Benchmark for Ba2As (I4/mmm)

### Lattice constant c
| source | value | notes |
|---|---|---|
| r²SCAN | 17.99 Å | calculated |
| GGA-PBEsol | 17.8 Å | calculated |
| lab | 17.36 Å | diffraction |

### Volume
| source | value | notes |
|---|---|---|
| GGA-PBEsol | 35.66 Å³/atom | calculated |
| GAM | 41.41 Å³/atom | calculated |
| PET-OMAD-S (machine-learned potential) | 36.11 Å³/atom | calculated |
| HSE | 38.25 Å³/atom | calculated |
| r2SCAN+rVV10 | 37.06 Å³/atom | calculated |
| rMS-RPBEl | 39.15 Å³/atom | calculated |
| SevenNet-l3i5 (machine-learned potential) | 39.07 Å³/atom | calculated |
| r2SCAN+SOC | 38.12 Å³/atom | calculated |
| r²SCAN | 37.96 Å³/atom | calculated |
| HSE03 | 38.24 Å³/atom | calculated |
| DFT-LDA | 34.27 Å³/atom | calculated |
| PET-MAD-S 1.6 (machine-learned potential) | 37.92 Å³/atom | calculated |
| MACE-MPA-0 (machine-learned potential) | 38.84 Å³/atom | calculated |
| lab | 38.07 Å³/atom | diffraction |

### Lattice constant a
| source | value | notes |
|---|---|---|
| r²SCAN | 5.03 Å | calculated |
| GGA-PBEsol | 4.904 Å | calculated |
| lab | 5.13 Å | diffraction |